First-principles data

compound; symmetry; case; observed; theory; remark; result
MoCrB4; P6/mmm; +2.25% uniaxial strain along [1-100]; -; PBE; -; net moment 0.0 μB per atom
Pt2Ge; P63/mmc; -; -; revPBE; -; density of states within about 0.2 eV of the Fermi level 0.522 states/eV per atom
α-CdSO4; -; +3% biaxial strain in the (100) plane, other dimensions held; -; HSE06@PBE; -; calculated smallest direct gap 4.793 eV
trigonal Te; -; -; volume 33.77 Å³/atom (diffraction); SevenNet-0 (machine-learned potential); doubtful: it relaxed to a cell whose proportions differ from the given one's by over 8%; volume 33 Å³ per atom
B20 RuGe; -; +3% biaxial strain in the (001) plane, other dimensions held; -; PBEsol; -; "energy relative to the unstrained cell 29.14 meV/atom; mean in-plane stress, positive in tension 10.65 GPa"
WMoSe6 (tungsten molybdenum selenide); Pmma, no. 51; at 2 GPa; -; optB88-vdW; -; volume 32 Å³ per atom
intermetallic AlIn; R-3m, no. 166; -; -; PET-OMAD-S (machine-learned potential); -; volume 21 Å³ per atom
Sn4PtS10 (tin platinum sulfide); P-3m1, no. 164; on the lattice of Sn4PtSe10; -; LDA; -; calculated band gap 0.3 eV
HfPt7Si8 (hafnium platinum silicide); Pm, no. 6; -; -; r2SCAN; -; density of states within about 0.4 eV of the Fermi level 0.328 states/eV per atom
SeS2; C2, no. 5; P1 order with 67% unlike pairs; -; GW (G0W0 from PBE); -; calculated band gap 2.2 eV
cubic ZnS; -; -1.6% uniaxial strain along [110]; unstrained ZnS (F-43m): volume 19.09 Å³/atom (diffraction); Stillinger-Weber (force field); -; volume 20 Å³ per atom
CsPbF3; Pm-3m; on the lattice of CsCaF3; -; PBE; -; lowest optical phonon at the zone centre (negative if imaginary) -130.9 cm⁻¹
InSbSeTe2; -; ultrathin sheet, -0.5% biaxial strain in its plane; -; LAK; doubtful; electron affinity 4.7 eV
TaHf3N4; R-3m; at 1.5 GPa; -; r²SCAN+D3(BJ); -; density of states within about 0.2 eV of the Fermi level 0.330 states/eV per atom
YSc2B2N5; Immm, no. 71; -; -; rev-vdW-DF2; -; calculated band gap 0.0 eV
intermetallic Ni3Cu4; C2/m, no. 12; +0.5% uniaxial strain along [010]; -; PBE; -; calculated band gap 0.0 eV
Hf3ZrO8; P-42m; -; -; PBE; -; mean electron mass 0.91 electron masses
beta-Ge3N4; P63/m; -1% biaxial strain in the (0001) plane; -; HSE06; -; calculated band gap 3.4 eV
rocksalt NaI; -; -; volume 33.90 Å³/atom (diffraction); PBEsol; -; volume 33 Å³ per atom
ZrHfO4 (zirconium hafnium oxide); P4/mmm, no. 123; at 10 GPa; -; PBEsol; without LO-TO splitting; top optical phonon 715 cm⁻¹
NiFe; R-3m; -; Fe0.5Ni0.5 (alloy, Fm-3m): ordered moment 2.54 μB (single crystal, for Fe, 300 K, disordered, neutron scattering); PBE; -; "density of states within about 0.2 eV of the Fermi level 0.911 states/eV per atom; mean Fermi velocity 3.442 10⁵ m/s; spin polarisation near the Fermi level -61.92 %; largest spin moment on one atom 2.554 μB"
TaNbO5 (tantalum niobium oxide); Pm, no. 6; -; -; r2SCAN; without LO-TO splitting; top optical phonon 839 cm⁻¹
HfZrGe2O8; I-4, no. 82; -2% biaxial strain in the (001) plane; -; PBE; doubtful; "hole mass (harmonic mean over directions) 1.488 m_e; energy relative to the unstrained cell 13.08 meV/atom"
SnZnO2 (tin zinc oxide); P4mm, no. 99; -; -; LDA; without LO-TO splitting; top optical phonon 548 cm⁻¹
Ta2O5; Pmm2; +3% biaxial strain in the (100) plane; -; PBE; -; "longest distance from O to its first shell of neighbours 2.467 Å; strain normal to the (100) plane -0.539 %"
CdSn4S2Te3; I4mm; -; -; PBEsol; -; density of states within about 0.2 eV of the Fermi level 0.204 states/eV per atom
Re3B (rhenium boride); Cmcm, no. 63; at 9 GPa; Re3B (Cmcm) at ambient pressure: volume 12.21 Å³/atom (diffraction); AM05; -; volume 12 Å³ per atom
tetragonal HfO2; -; -; HfO2 (phase not stated): smallest direct gap 5.9 eV; GW (G0W0 from LDA); -; calculated smallest direct gap 6.635 eV
intermetallic MnCoNi6; P4/mmm, no. 123; -0.8% biaxial strain in the (001) plane; -; SevenNet-0 (machine-learned potential); -; volume 11 Å³ per atom
Hg4TeO7; F-43m, no. 216; -; -; LDA; -; energy of formation -0.6 eV per atom
TiGeO4; Pmmm, no. 47; -; -; PBE; -; longest distance from Ge to its first shell of neighbours 1.992 Å
NaSrCoF6 (sodium strontium cobalt fluoride); P1, no. 1; -; -; r2SCAN; -; calculated gap between filled and empty bands at the mesh's k-points, which can be wider than the band gap (0 if under 0.1 eV) 1.02 eV